Crystal  Symmetry  System  Theory  Remark  Result  measured
AuMo₂  No. 139  -  r2SCAN  -  density 13.33 g/cm3; average distance from each atom to its closest neighbor 2.683 Å; cell length a 2.683 Å; c lattice constant 13.46 Å; mean bond length between the Mo site and its 12 nearest neighbours 2.854 Å  -
WZrS₃Se  No. 6  under uniaxial strain of +4.5% in the [001] direction  TPSS  -  density of electronic states g(E) within roughly 0.2 eV on either side of the Fermi level 0.650 states/eV per atom  -
Ag₂As₂S₇  No. 12  -  TPSS  doubtful: it includes the strain energy of another functional's geometry  formation energy 0.3 eV atom⁻¹  -
tungsten diarsenide (WAs₂)  No. 36  under uniaxial strain of -0.5% in the [001] direction  r2SCAN  -  cell length a 3.306 Å; b-axis lattice constant 11.74 Å; c lattice constant 5.280 Å; density 10.81 g/cm3; average distance from each atom to its closest neighbor 2.462 Å; distance from arsenic to the closest atom in its first coordination shell 2.397 Å  -
ZrRuMnAl  F-43m  -1.6% uniaxial strain along [001]  LDA  -  mean atomic volume 14 Å³ per atom  -
K2TlInSb2  Cm  -  LDA  -  mean atomic volume 34 Å³ per atom  -
AgV₂O₆  No. 2  pressure: 8 GPa  PBEsol  -  cell length a 3.548 Å; b-axis lattice constant 4.909 Å; c lattice constant 6.425 Å; density 5.287 g/cm3; average distance from each atom to its closest neighbor 1.758 Å; distance from oxygen to the closest atom in its first coordination shell 1.670 Å  -
A15 PdV₃  -  -  PET-OMat-S (machine-learned potential)  -  formation energy -0.1 eV atom⁻¹  -
C₁₂H₄N₄S₃  No. 33  pressure: 1.5 GPa  rVV10  -  mean atomic volume 11 Å³ per atom  C12H4N4S3 (Pna21) at ambient pressure: volume = 12.41 Å³/atom (173 K, diffraction)
Mg₂SeS  No. 115  under uniaxial strain of -2% in the [100] direction  PBEsol  -  m_e* 0.23 m_0  -
Ni₂Co₂RuSi₁₀  No. 160  -1.2% (0001) biaxial strain  r2SCAN  -  relative change in the (0001) interplanar spacing 0.816 %  -
Ga₂AsSb  No. 43  atomic ordering with I4̄2d symmetry  ωB97X  -  theoretical band-gap energy 5.0 eV  GaAs0.5Sb0.5 (alloy, F-43m): band gap = 0.81 eV
VZrCaSrO₆  No. 216  -  HSE06  -  theoretical band-gap energy 0.0 eV  -
K₃Cs₃Sb₂  No. 166  -  PBEsol  -  formation energy -0.2 eV atom⁻¹  -
ScGdP₂  No. 166  -  MACE-MPA-0 (machine-learned potential)  -  elastic stiffness coefficient c44 72.50 GPa; Poisson's ratio (Hill) 0.206; isotropic aggregate V_P 5.740 km s⁻¹; speed of sound (shear waves, polycrystal) 3.491 km s⁻¹; Θ_D (elastic) 416.0 K  -
PdPtCo₆  No. 123  under uniaxial strain of +1.2% in the [110] direction  r2SCAN-L  -  theoretical band-gap energy 0.0 eV  -